Calculated properties

Within PBE, HfPt2CoSi4 (space group Pm) is found to have a density of electronic states g(E) within roughly 0.2 eV on either side of the Fermi level of 0.366 states/eV per atom.
PtW₂Se₂Te₄ (space group P3m1, No. 156) was studied in PBEsol, where its density of electronic states g(E) within roughly 0.2 eV on either side of the Fermi level equals 0.415 states/eV per atom.
Pb₃Si₅ (space group P3m1, No. 156) (fixed Pb₃Ge₅ cell) was studied in PBEsol, where its density of electronic states g(E) within roughly 0.2 eV on either side of the Fermi level equals 0.317 states/eV per atom.
Within LAK, RhRu₉ (space group P6̄m2, No. 187) (-3% biaxial (0001) strain at constant perpendicular cell length) is found to have a density of electronic states g(E) within roughly 0.2 eV on either side of the Fermi level of 0.749 states/eV per atom.
NiPd₂PtSi₄ (space group Pm, No. 6) (uniaxial strain ∥ [010]: +3%) was studied in AM05, where its density of electronic states g(E) within roughly 0.2 eV on either side of the Fermi level equals 0.250 states/eV per atom.
Mo₂VLa (space group P2/m, No. 10) was studied in PBEsol, where its density of electronic states g(E) within roughly 0.2 eV on either side of the Fermi level equals 1.089 states/eV per atom, its average v_F equals 3.151 10⁵ m/s, its Hill-averaged shear modulus G_H equals 26.03 GPa, its VRH-averaged elastic modulus E equals 70.99 GPa, its Poisson's ratio from the Hill-averaged bulk and shear moduli equals 0.364 and its longitudinal sound speed in the polycrystalline material equals 3.823 km s⁻¹.
Experimentally, FePt (P4/mmm) has an ordered moment of 2.8 μB (for Fe, by neutron diffraction, on a bulk sample). L10 FePt (space group P4/mmm) (+1.5% biaxial strain in the (001) plane, other dimensions held) was studied in SCAN, where its density of electronic states g(E) within roughly 0.2 eV on either side of the Fermi level equals 0.620 states/eV per atom, its average v_F equals 5.335 10⁵ m/s, its degree of spin polarisation around E_F equals -57.12 %, its highest spin moment of any atom equals 3.279 μB, its strain energy equals 8.220 meV/atom and its direction-averaged in-plane stress σ_ip (positive for tension) equals 7.048 GPa.
Within PBE, epsilon-titanium(II) hydride is found to have a density of electronic states g(E) within roughly 0.2 eV on either side of the Fermi level of 0.424 states/eV per atom, an average v_F of 2.183 10⁵ m/s, an isotropically averaged Drude plasma energy of 3.066 eV, a basal-plane Drude plasma energy ħω_p of 3.011 eV, a Drude ħω_p (c-axis component) of 3.172 eV and a mean ρ_0 × λ over crystal directions of 15.01 10⁻¹⁶ Ω m².
InBAsBi (space group R3m, No. 160) was studied in r²SCAN+D3(BJ), where its density of electronic states g(E) within roughly 0.2 eV on either side of the Fermi level equals 0.353 states/eV per atom and its average v_F equals 9.092 10⁵ m/s.
Sn₂Ni₃Mn₃ (space group Amm2, No. 38) (+1.2% (001) biaxial strain) was studied in PBEsol, where its density of electronic states g(E) within roughly 0.2 eV on either side of the Fermi level equals 0.896 states/eV per atom, its degree of spin polarisation around E_F equals -11.13 %, its highest spin moment of any atom equals 2.295 μB, its strain energy equals 2.601 meV/atom and its direction-averaged in-plane stress σ_ip (positive for tension) equals 2.597 GPa.
Sn3As2 (space group Pn-3m) (on the lattice of Zn3As2) was studied in LAK, where its density of electronic states g(E) within roughly 0.2 eV on either side of the Fermi level equals 0.307 states/eV per atom.
Within PBEsol, Mo₂Ta (space group I4/mmm, No. 139) is found to have a density of electronic states g(E) within roughly 0.2 eV on either side of the Fermi level of 0.423 states/eV per atom, an average v_F of 7.915 10⁵ m/s, an isotropically averaged Drude plasma energy of 7.167 eV, a basal-plane Drude plasma energy ħω_p of 7.374 eV, a Drude ħω_p (c-axis component) of 6.733 eV and a mean ρ_0 × λ over crystal directions of 8.678 10⁻¹⁶ Ω m².
NiCuCaP₂ (space group I4̄m2, No. 119) was studied in BLYP, where its density of electronic states g(E) within roughly 0.2 eV on either side of the Fermi level equals 0.299 states/eV per atom.
Within PBE, ZrNbO₄ (space group P4̄m2, No. 115) (+1.5% (100) biaxial strain) is found to have a density of electronic states g(E) within roughly 0.2 eV on either side of the Fermi level of 0.656 states/eV per atom, a strain energy of 3.546 meV/atom and a direction-averaged in-plane stress σ_ip (positive for tension) of 3.533 GPa.
A sheet of SnSTe was studied in RPBE, where its density of electronic states g(E) within roughly 0.2 eV on either side of the Fermi level equals 0.706 states/eV per atom.
Within LDA, NiPd₂Si₆ (space group P3̄m1, No. 164) is found to have a density of electronic states g(E) within roughly 0.2 eV on either side of the Fermi level of 0.325 states/eV per atom.